Calculated properties

Calculations on Ag2CdGeS4 (space group Pc) with HSE06 yield a calculated min. direct gap of 2.05 eV, a calculated E_g^SOC of 2.03 eV, a calculated density of 4.70 g/cm3 and an E_hull (compound itself excluded from the hull) of -16 meV/atom. In the lab, Ag2CdGeS4 (orthorhombic, Pmn2_1, Pmn21) shows a density of 4.8334 g/cm³ (X-ray density). In the lab, Ag2CdGeS4 (Pna21) shows a band gap of 2.32 eV (UV/vis/NIR diffuse reflectance). Calculations on ZrMo3B2C2 (space group Amm2) with r2SCAN yield a calculated electronic band gap of 0.0 eV. Calculations on Mo2Cr3C2 (molybdenum chromium carbide) (space group C2/m) with r2SCAN (remark: the magnetic order is undecided) yield a magnetic moment per atom of 0.1 μB/atom. Calculations on Dy2Nb3Si4 (space group P21/c) with r2SCAN yield an E_form of -0.9 eV per atom.